First-principles data

r2SCAN predicts that the point defect Se$_{\mathrm{As}}$ (site 1 of 2) in orthorhombic ordered GaAs$_{0.75}$Sb$_{0.25}$ (Pmm2) (1 in every 12 substituted) has a calculated widest gap near the Fermi level of 0.322 eV and a calculated gap between filled and empty levels of 0.000 eV. Measurements on GaAs0.75Sb0.25 (alloy, F-43m) find a band gap of 1.08 eV (film, 300 K, photoemission). revM11 gives the point defect W$_{\mathrm{Cu}}$ in cubic copper(I) tetracyanoborate (P-43m) (1 in every 4 substituted) (remark: doubtful) a calculated widest gap near the Fermi level of 2.445 eV. HSE06 gives the point defect Sn$_{\mathrm{Bi}}$ in triclinic CoBiAsO$_{5}$ (P-1) (1 in every 4 substituted) a calculated widest gap near the Fermi level of 1.857 eV, a calculated gap between filled and empty levels of 1.650 eV, a net spin moment of the cell of 13 μB and a largest spin moment on one atom of 2.706 μB. HSE06 gives orthorhombic Sc$_{2}$In$_{3}$AlN$_{6}$ (Pmm2) a calculated widest gap near the Fermi level of 2.001 eV and a calculated gap between filled and empty levels of 2.001 eV. HSE06 predicts that the point defect Gd$_{\mathrm{Nb}}$ in monoclinic wolframite scandium niobate (1 in every 4 substituted) has a calculated widest gap near the Fermi level of 3.887 eV, a calculated gap between filled and empty levels of 0.082 eV, a net spin moment of the cell of 5 μB and a largest spin moment on one atom of 6.816 μB. In the lab, ScNbO4 (P2/c) shows an optical gap of 4.8 eV (from a fit with excitons, not a Tauc plot, at room temperature, by diffuse reflectance, on a powder). r2SCAN predicts that a neutral S-on-Sn antisite in PbSnS2 (R-3m) (32-atom cell) has a calculated widest gap near the Fermi level of 0.429 eV and a calculated gap between filled and empty levels of 0.000 eV. In the lab, undoped PbSnS2 (Pnma) shows an optical gap of 1.05 eV. HSE06 predicts that the point defect Sn$_{\mathrm{Pb}}$ (next to 6 S) in rhombohedral ordered PbS$_{0.75}$Se$_{0.25}$ (R-3m) (1 in every 16 substituted) has a calculated widest gap near the Fermi level of 0.560 eV and a calculated gap between filled and empty levels of 0.560 eV. r²SCAN+D3(BJ) gives the point defect Mo$_{\mathrm{Mg}}$ in orthorhombic magnesium sesquicarbide (Pnnm) (1 in every 16 substituted) a calculated widest gap near the Fermi level of 0.485 eV and a calculated gap between filled and empty levels of 0.485 eV.